## Au2VO3 in C2/c
r²SCAN results
magnetic moment: 0.05 μB per atom

## CuCrS2 in P-3m1
GGA-PBEsol results
magnetic moment: 0.75 μB per atom

## Ru2Si in P63/mmc
AM05 results
magnetic moment: 0.00 μB per atom

## VOCl in Pmmn, under biaxial strain of -2.4% in the (001) plane, other dimensions fixed
DFT-LDA results
magnetic moment: 0.67 μB per atom

## L12 Ni3Pt in Pm-3m
DFT-LDA results
magnetic moment: 0.46 μB per atom
experimental value: saturation moment per atom = 0.415 μB (Cu3Au type, 0 K, ordered state)

## PbRuO3 in Pm-3m
GGA-PBE results
magnetic moment: 0.36 μB per atom

## FeCo2Ni in P4/mmm, under uniaxial strain of -1% in the [100] direction
RPBE results
magnetic moment: 1.58 μB per atom

## PdRuSi in P-62m
GGA-PBEsol results
magnetic moment: 0.10 μB per atom

## MnCrAl2 in Fm-3m, on the lattice of MnCrGa2
DFT-LDA results
magnetic moment: 1.05 μB per atom

## La2Mn2O3Se2 in I4/mmm, under uniaxial strain of -2% in the [100] direction
GGA-PBEsol results
magnetic moment: 0.00 μB per atom

## normal spinel Fe2TiO4
GGA-PBE results
magnetic moment: 1.14 μB per atom
experimental value: saturation moment per atom = 0.0514 μB (spinel)

## RuNiF6, sheet
LAK results
remark: not the ground state
magnetic moment: 0.50 μB per atom

## NaMnH3 in Pm-3m
r²SCAN results
remark: not the ground state
magnetic moment: 0.00 μB per atom

## CdFeF5 in P21/c
r²SCAN results
magnetic moment: 0.00 μB per atom

## Na2MnZnP2 in P-4m2
GGA-PBE results
magnetic moment: 0.00 μB per atom

## YBaCuFeO5 in P4mm
GGA-PBE results
magnetic moment: 0.48 μB per atom

## γ′-Fe3NiN
GGA-PBEsol results
magnetic moment: 1.54 μB per atom
experimental value: saturation moment per atom = 1.43 μB (powder)

## Ba4Co6SeO16 in Fmm2
r²SCAN results
magnetic moment: 0.00 μB per atom

## MgMn5S3Se3 in P3m1, under biaxial strain of +3% in the (10-10) plane
GGA-PBE results
magnetic moment: 2.08 μB per atom

## Ba4EuGa5Pb in Amm2
PBE+U results
magnetic moment: 0.00 μB per atom

## MnAl2O4 spinel in Fd-3m, -1.6% biaxial strain in the (001) plane
GGA-PBEsol results
magnetic moment: 0.00 μB per atom

## CdFeO2 in P4/mmm
r2SCAN+rVV10 results
magnetic moment: 0.95 μB per atom

## TiNb2MoCo8 in P-4m2
rev-vdW-DF2 results
magnetic moment: 0.24 μB per atom

## PtReTe4 in P2/m
optB88-vdW results
magnetic moment: 0.12 μB per atom